formula & symmetry & system & functional & remark & volume [Å³/atom] & lab value \\
\hline
Zr$_{2}$CuAl & P4/mmm, #123 & - & DFT-HSE06 & - & 18 & - \\
NbCoSi & F$\bar{4}$3m, #216 & - & DFT (LDA) & - & 14 & - \\
Xe & Fm-3m & - & PET-OMAD-S+D3(BJ) (machine-learned potential) & - & 55 & - \\
MgHg$_{5}$S$_{2}$Te$_{4}$ & P3m1, #156 & under biaxial strain of +2.4% in the (0001) plane & PET-MAD-S 1.6+D3(BJ) (machine-learned potential) & - & 32 & - \\
GaAl$_{4}$N$_{2}$As$_{3}$ & I$\bar{4}$m2, #119 & - & r2SCAN+D3(BJ) & - & 17 & - \\
Ni$_{5}$CuSb$_{2}$ & R3m, #160 & ordering with R3m symmetry, 75% of pairs unlike & MACE-MPA-0 (machine-learned potential) & - & 13 & - \\
WMo5 & P-3m1 & - & PET-OMAD-S (machine-learned potential) & - & 15 & - \\
CrFe$_{3}$ & Pm$\bar{3}$n, #223 & - & DFT-r2SCAN & doubtful & 12 & - \\
IrRu$_{4}$Ni$_{3}$ & P2/m, #10 & - & r2SCAN+rVV10 & - & 13 & - \\
ordered Cd$_{0.75}$Hg$_{0.25}$S & R3m, #160 & - & TM & - & 25 & - \\
In$_{4}$Al$_{3}$As$_{4}$P$_{3}$ & R3m, #160 & at p = 1.5 GPa & DFT-PBEsol & - & 24 & - \\
CoAg & R$\bar{3}$m, #166 & under biaxial strain of -0.8% in the (0001) plane & DFT-PBEsol & - & 14 & - \\
TaMoSi2C4 & P3m1 & - & MACE-MPA-0 (machine-learned potential) & - & 12 & - \\
bcc vanadium & - & +0.75% [111] uniaxial strain & MACE-MPA-0 (machine-learned potential) & - & 13 & unstrained V (Im-3m): volume 13.89 Å³/atom (diffraction) \\
Ba$_{4}$MnCuSi$_{6}$ & Fmm2, #42 & - & DFT-HSE06 & not the ground state & 26 & - \\
PtPd$_{3}$P & C2/m, #12 & under biaxial strain of +1% in the (001) plane & DFT-r2SCAN & - & 15 & - \\
FeSi2 & P6/mmm & - & DFT (LDA) & - & 12 & FeSi2 (P4/mmm): volume 12.47 Å³/atom (diffraction) \\
Pb2SnS3 & Immm & started as Immm & DFT-PBEsol & - & 25 & - \\
Hg$_{3}$S$_{2}$Se & P$\bar{4}$m2, #115 & ordering with P$\bar{4}$m2 symmetry, 44% of pairs unlike & SG4 & - & 27 & - \\
rutile VO2 & P42/mnm & - & MACE-MPA-0 (machine-learned potential) & - & 10 & volume 9.77 Å³/atom (diffraction) \\
Ag$_{3}$CuSe$_{2}$ & R32, #155 & under biaxial strain of -1% in the (11$\bar{2}$0) plane & HSE03 & - & 21 & - \\
Ir$_{2}$NiCu$_{2}$Al$_{5}$ & Cm, #8 & under biaxial strain of -1.5% in the (010) plane & PET-OMAD-S (machine-learned potential) & - & 14 & - \\
ordered Mg$_{0.4}$Zn$_{0.6}$S$_{0.4}$Te$_{0.6}$ & R3m, #160 & -3% [1$\bar{1}$00] uniaxial strain & DFT-r2SCAN & - & 26 & - \\
Sr$_{4}$AgCu$_{3}$ & Pmm2, #25 & -0.5% [100] uniaxial strain & CHGNet 0.3.0 (machine-learned potential) & - & 30 & - \\